DFT results

Task: estimate the DFT-HSE06 result for orthorhombic antiperovskite Sr3SiO.
Answer: computed VBM–CBM gap 0.76 eV
Measurements on it find an optical gap of 0.84 eV (from a Tauc plot for a direct gap, at room temperature, by diffuse reflectance, on a pressed powder).

Task: estimate the DFT-HSE06 result for Cu2ZnSiSe3S (space group P1).
Answer: computed VBM–CBM gap 2.19 eV

Q: What does DFT-HSE06 give for Ba5SrO6 (space group C2/m)?
A: The computed VBM–CBM gap is 3.46 eV.

Task: estimate the HSE06+D3 result for BiSnO2Br (space group I4mm).
Answer: computed VBM–CBM gap 2.07 eV

Task: estimate the DFT-r2SCAN result for PrZnSn (space group Pnma) (remark: 4f levels left out).
Answer: computed VBM–CBM gap 0.00 eV

Task: estimate the HSEsol result for orthorhombic Cu2CdGeS4.
Answer: computed VBM–CBM gap 1.74 eV
Experiment gives it a band gap of 2.05 eV (orthorhombic).

Task: estimate the r2SCAN+rVV10 result for SiS (space group Cmc21).
Answer: computed VBM–CBM gap 0.32 eV

Task: estimate the r2SCANh result for Zn2SnGeN4 (space group Pmn21).
Answer: computed VBM–CBM gap 1.80 eV

Q: What does DFT-HSE06 give for Tl6WO12 (space group R-3)?
A: The computed VBM–CBM gap is 1.45 eV.

Q: What does DFT-HSE06 give for Cd2TeS (space group R3m)?
A: The computed VBM–CBM gap is 0.88 eV.

Task: estimate the HSE06+D3 result for CdInSbSe (space group R3m).
Answer: computed VBM–CBM gap 0.52 eV

Q: What does DFT-HSE06 give for Pb4ZrTi3O12 (space group I4mm)?
A: The computed VBM–CBM gap is 3.45 eV.

Task: estimate the DFT-HSE06 result for AlSe (space group P63/mmc).
Answer: computed VBM–CBM gap 1.77 eV

Q: What does DFT-r2SCAN give for Ti4SiC2 (space group Cmcm)?
A: The computed VBM–CBM gap is 0.00 eV.

Task: estimate the DFT-HSE06 result for ZrSnF6 (space group P2/c).
Answer: computed VBM–CBM gap 5.03 eV

Q: What does DD-r2SCANH with spin-orbit coupling give for Ba3CdNb2O9 (space group P-3m1)?
A: The computed VBM–CBM gap is 5.25 eV.